Computed values

formula  symmetry  observed  theory  V/N [Å³ per atom]
TlC2O2  P-1  -  r²SCAN+rVV10  15.1
ZrGaAl2  I4/mmm  -  DFT-r2SCAN  17.2
B$_4$C$_6$Li$_5$  C2/m  -  r²SCAN+rVV10  7.3
Ag$_2$Li$_2$Pt  R$\bar{3}$m  -  DFT-r2SCAN  15.3
AgKO  I4/mmm  volume = 22.40 Å³/atom (diffraction)  DFT-r2SCAN  22.0
MgPtI6  P-31m  -  r²SCAN+rVV10  36.8
Cu$_2$GaInO$_4$  R$\bar{3}$m  -  DFT-r2SCAN  12.3
CaHI  P4/nmm  volume = 24.70 Å³/atom (diffraction)  r²SCAN+rVV10  23.4